Task: estimate the PBEsol result for Gd3GaO in Pm-3m (remark: not the ground state).
Answer: mean density of states in a window of roughly ±0.2 eV centred on EF 1.025 states/eV per atom, spin polarization near the Fermi level -51.34 %, Voigt–Reuss–Hill shear modulus 50.10 GPa, polycrystalline Young's modulus (Hill) 126.0 GPa, C11 173.3 GPa and C12 43.27 GPa

Task: estimate the PET-OMat-S (machine-learned potential) result for ScTe in P63/mmc (+0.8% biaxial strain in the (0001) plane).
Answer: volume 25.8 Å3/atom
As measured, unstrained ScTe (P63/mmc) has a volume of 24.71 Å³/atom (293 K, diffraction).

Q: What does mBEEF give for HfTi3C2N2 in I4/mmm?
A: The mean density of states in a window of roughly ±0.2 eV centred on EF is 0.307 states/eV per atom.

Q: What does LDA give for L12 Ir3Ti in Pm-3m (-1% equibiaxial strain in (001)) (remark: without LO-TO splitting)?
A: The ω_max(Γ) is 228 cm⁻¹.

Task: estimate the r2SCAN result for Al3Pt2Y in P6/mmm.
Answer: min. optical phonon freq. at Γ (imag. as negative) 98.53 cm⁻¹

Q: What does PBEsol give for MoVGe4 in Cmmm (remark: without LO-TO splitting)?
A: The ω_max(Γ) is 281 cm⁻¹.

Task: estimate the HSE06 result for AlGaPbS4 in P4/nbm.
Answer: formation energy per atom -0.91 eV per atom

Q: What does rVV10 give for 1T-tantalum(IV) selenide (-1% uniaxial strain parallel to [1-100])?
A: The min. optical phonon freq. at Γ (imag. as negative) is 137.9 cm⁻¹.

Task: estimate the r2SCAN result for AlPdPt2 in Fmmm.
Answer: mean density of states in a window of roughly ±0.2 eV centred on EF 0.507 states/eV per atom

Task: estimate the GLLB-SC result for SnSiO4 in I-4 (pressure: 5 GPa).
Answer: calculated smallest valence-to-conduction band gap at the same k-point 6.233 eV

Task: estimate the PET-OMat-S (machine-learned potential) result for TiNi2P2 in I4/mmm.
Answer: C44 30.25 GPa, Hill-averaged Poisson ratio 0.379, polycrystalline longitudinal sound velocity 6.350 km s⁻¹, polycrystalline transverse sound velocity 2.807 km s⁻¹ and Debye temperature ΘD from the average sound velocity 408.1 K

Task: estimate the PBEsol result for PbTl2HgCl4 in C2/m (-3% equibiaxial strain in (100)).
Answer: volume 29.2 Å3/atom

Task: estimate the r2SCAN result for Ni2RhTa in I-4m2.
Answer: ρλ perpendicular to the c-axis 11.07 10⁻¹⁶ Ω m² and ρλ product along [001] 11.98 10⁻¹⁶ Ω m²

Task: estimate the M05-2X result for GaInHgTe4 in I-4.
Answer: calculated smallest valence-to-conduction band gap at the same k-point 3.745 eV

Task: estimate the r2SCAN+rVV10 result for Pt2TiSc in P4/mmm (using the ScTiNi2 cell parameters).
Answer: mean density of states in a window of roughly ±0.2 eV centred on EF 0.942 states/eV per atom and avg. Fermi velocity vF 4.655 10⁵ m/s

Task: estimate the SOGGA result for SnTi3 in I4/mmm.
Answer: mean density of states in a window of roughly ±0.2 eV centred on EF 1.097 states/eV per atom, avg. Fermi velocity vF 2.453 10⁵ m/s, direction-averaged Drude plasma frequency 3.401 eV, bare in-plane plasma frequency ωp,ab 3.573 eV, (ρλ)_avg over directions 12.67 10⁻¹⁶ Ω m² and ρλ perpendicular to the c-axis 12.30 10⁻¹⁶ Ω m²